When undoped BiSBr (SbSI type, Pnma) is measured, the band gap is 1.88 eV. We ran PBE+D3(BJ) on Sn substituting for Bi in demicheleite-(Br) (BiSBr) (Pnma) (1 in 8) and found that its computed widest gap near the Fermi level is 1.168 eV and its computed gap between filled and empty levels is 0.127 eV.
Experiment gives undoped GaS (beta polytype, hexagonal, P63/mmc) a band gap of 2.53 eV (300 K, photomodulated reflectance). We ran DFT (LDA) on Bi_S (site 1 of 4) in GaS (gallium(II) sulfide) (P6_3mc, no. 186) (substituted fraction x = 1/24) (remark: doubtful: the moment doesn't fit the electron count, so bands are partly filled on this k-mesh) and found that its computed widest gap near the Fermi level is 0.703 eV and its computed gap between filled and empty levels is 0.000 eV.
We ran B3LYP on BiSb3SeTe5 (Cm) and found that its computed widest gap near the Fermi level is 0.790 eV and its computed gap between filled and empty levels is 0.790 eV.
In experiments on Rh2O3 (R-3c), the optical gap is 1.22 eV (corundum, 298 K, indirect, reflectance). When alpha-rhodium(III) oxide is calculated with DFT-PBEsol, the computed widest gap near the Fermi level is 0.616 eV and the computed gap between filled and empty levels is 0.616 eV.
As measured, undoped CdO (Fm-3m) has an optical gap of 2.5 eV (direct). When V_Cd[0] in wurtzite cadmium oxide (36-atom supercell) is calculated with DFT-HSE06, the computed widest gap near the Fermi level is 0.535 eV, the computed gap between filled and empty levels is 0.165 eV, the net spin moment of the cell is 2 μB and the largest spin moment on one atom is 0.449 μB.
When V_N[0] (site 1 of 5) in Al2B3N5 (Cm, no. 8) (30-atom supercell) is calculated with HSEsol, the computed widest gap near the Fermi level is 2.501 eV and the computed gap between filled and empty levels is 0.000 eV.
When NaGe3P3 (Pmc21) is measured, the optical gap is 2.06 eV (at an unstated temperature, by diffuse reflectance). When NaGe3P3 (Pmc2_1, no. 26) is calculated with HSE06@PBE, the computed widest gap near the Fermi level is 1.716 eV and the computed gap between filled and empty levels is 1.716 eV.
We ran HSE03 on a neutral S-on-P antisite (site 2 of 2) in SnPS3 (Pc) (40-atom cell) and found that its computed widest gap near the Fermi level is 1.194 eV, its computed gap between filled and empty levels is 1.007 eV, its net spin moment of the cell is 1 μB and its largest spin moment on one atom is 0.360 μB.